At the r²SCAN level, TiTa2Nb2Ru5 [P4/mmm, tetragonal] (at 7.5 GPa) shows a lattice parameter along the a axis of 3.036 Å, a lattice parameter c of 16.40 Å, a crystallographic density Dx of 12.09 g/cm^3, a ⟨dNN⟩ of 2.668 Å, a min. Ta–1NN distance of 2.651 Å and a longest center-to-vertex distance in the Ta coordination polyhedron of 3.347 Å. According to r²SCAN, GeSi2 [P-3m1, trigonal] (-2% biaxial strain in the (0001) plane) has a hole effective mass (harmonic mean over directions) of 0.185 m₀, a strain energy of 11.79 meV/atom and an average in-plane normal stress (+ tensile, − compressive) of -4.650 GPa. At the r²SCAN level, Ba2ZrTiO6 [P4mm, tetragonal] (started as Cm) shows a total energy with respect to the P4mm structure of 0.00 meV/atom. At the GGA-PBEsol level, Fe2Pt3Pd3 [P4mm, tetragonal] (-2.25% biaxial strain in the (001) plane) shows a magnetic moment of 1.1 Bohr magnetons per atom. At the optB88-vdW level, fcc Ag shows a c44 of 49.65 GPa, a νH of 0.369, a polycrystalline longitudinal sound velocity of 3.776 km/s, a vt (polycrystal) of 1.718 km/s and a Debye temperature from elastic constants of 220.9 K. Experiment gives it a C44 of 46.1 GPa (A1, single crystal, 298 K, adiabatic), a Poisson's ratio of 0.37 (fcc, annealed), a longitudinal speed of sound of 3650 m/s, or 3.65 km/s (298 K), a transverse speed of sound of 1610 m/s (298 K) and a Debye temperature of 212 K (fcc, at T near the Debye temperature, x-ray diffraction). According to DFT-LDA, TiSi2O6 [C222, orthorhombic] (C222 order with 67% unlike pairs) has a V/N of 15 A^3/atom. At the PBE+D3(BJ) level, Hf2TiSnS8 [Cm, monoclinic] (-1.5% biaxial strain in the (100) plane) shows a hole effective mass (harmonic mean over directions) of 0.644 m₀, a strain energy of 5.179 meV/atom and an average in-plane normal stress (+ tensile, − compressive) of -2.558 GPa. At the GFN1-xTB (tight binding) level, LiTi3S6 [P-3m1, trigonal] (remark: doubtful: it relaxed to a cell whose proportions differ from the given one's by over 8%) shows a V/N of 16 A^3/atom. According to GGA-PBE, Li2F [P-3m1] has a crystallographic density Dx of 1.485 g/cm^3, a ⟨dNN⟩ of 2.043 Å, a lattice parameter along the a axis of 2.894 Å, a lattice parameter c of 5.069 Å and an average distance from the Li site to its 3 nearest neighbors of 2.043 Å. According to PET-MAD-S 1.6 (machine-learned potential), Sc4InGaN6 [C2/m] has a Hill shear modulus of 128.8 GPa, a Hill Young's modulus EH of 319.0 GPa, a νH of 0.238, a polycrystalline longitudinal sound velocity of 8.246 km/s, a vt (polycrystal) of 4.835 km/s and a Debye temperature from elastic constants of 712.0 K. According to DFT-LDA, Li2CdSiSe4 [I-4] (-1.2% biaxial strain in the (001) plane) has an electron effective mass of 0.24 m₀. According to PET-OMat-S (machine-learned potential), ZrSi3O8 [C2/m, monoclinic] has a V/N of 9 A^3/atom. According to GGA-PBE, Ga3As2Sb [I-4m2, tetragonal] (on the lattice of In3As2Sb) has a theoretical Eg of 0.0 eV. According to MACE-MPA-0 (machine-learned potential), AgCuO4 [Amm2, orthorhombic] (remark: doubtful: it relaxed to a cell whose proportions differ from the given one's by over 8%) has a V/N of 12 A^3/atom. At the revPBE level, In2PAs [P-4m2, tetragonal] (+3% biaxial strain in the (001) plane) shows a V/N of 29 A^3/atom. At the GGA-PBEsol level, Li2SrSiO4 [P3121, trigonal] shows a lattice parameter along the a axis of 5.012 Å, a lattice parameter c of 12.42 Å, a crystallographic density Dx of 3.569 g/cm^3 and a ⟨dNN⟩ of 1.833 Å. As measured, it has a = 5.023, c = 12.457 Å. According to r²SCAN, Hf2PtGa [Pmmm, orthorhombic] has a DOS within ~0.4 eV of EF of 0.773 states/eV per atom. At the GGA-PBEsol level, In4YSc3N8 [P3m1, trigonal] (remark: doubtful) shows a hole effective mass (harmonic mean over directions) of 3.982 m₀. At the GGA-PBE level, LaYAl2O6 [I-42m, tetragonal] shows a lattice parameter along the a axis of 5.317 Å, a lattice parameter c of 7.601 Å, a crystallographic density Dx of 5.838 g/cm^3 and a ⟨dNN⟩ of 2.012 Å. According to GGA-PBEsol, LiAgF2 [Cm, monoclinic] (-2.4% uniaxial strain along [100], other dimensions held) has a strain energy of 3.166 meV/atom and a uniaxial normal stress (compression negative) of -2.909 GPa. According to GGA-PBEsol, SnIn [Imma] has a crystallographic density Dx of 7.526 g/cm^3, a lattice parameter along the a axis of 6.606 Å and a lattice parameter c of 6.605 Å. According to PET-OMat-S (machine-learned potential), α-Gd has a V/N of 33 A^3/atom. In experiments on it, the volume is 33.10 Å³/atom (diffraction). According to PBE+D3, Cs2PbF6 [Fm-3m, cubic] has an electron effective mass of 1.36 m₀. At the DFT-LDA level, GaAl2 [P-3m1, trigonal] (+2.4% biaxial strain in the (0001) plane) shows a DOS within ~0.2 eV of EF of 0.380 states/eV per atom and a ⟨vF⟩ of 13.85 10⁵ m/s. According to PBE+D3(BJ), GeSn2Mg3O6 [Pmm2, orthorhombic] (at 6 GPa) has a V/N of 13 A^3/atom. At the rVV10 level, CuH4CoO4 [P-1, triclinic] (-1.6% uniaxial strain along [100]) shows a lattice parameter along the a axis of 3.249 Å, a b-axis lattice constant of 4.641 Å, a lattice parameter c of 5.532 Å, a crystallographic density Dx of 3.836 g/cm^3, a ⟨dNN⟩ of 1.189 Å and a min. Cu–1NN distance of 1.995 Å. At the SevenNet-0 (machine-learned potential) level, Cd2SSe [P-6m2, hexagonal] (-1.2% biaxial strain in the (0001) plane) (remark: without LO-TO splitting) shows a highest-frequency Γ mode without LO–TO splitting of 220 1/cm. At the GGA-PBEsol level, Bi2Sb [C2/m, monoclinic] (+1% uniaxial strain along [001]) shows a theoretical Eg of 0.0 eV. At the rVV10 level, Ge2SSe [Pmn21, orthorhombic] (remark: doubtful) shows an electron effective mass of 0.32 m₀. At the GGA-PBE level, PtPdAu6 [P4/mmm, tetragonal] (+2.4% biaxial strain in the (001) plane) shows a DOS within ~0.2 eV of EF of 0.395 states/eV per atom and an average in-plane normal stress (+ tensile, − compressive) of 0.973 GPa. According to HSE06@PBE, Cs2PdF6 [Fm-3m, cubic] has a theoretical minimum direct band gap of 4.554 eV. According to RPBE, Ag2S [Cmcm, orthorhombic] (-1.5% biaxial strain in the (001) plane) has a V/N of 23 A^3/atom. When unstrained Ag2S (P21/c) is measured, the volume is 18.90 Å³/atom (diffraction).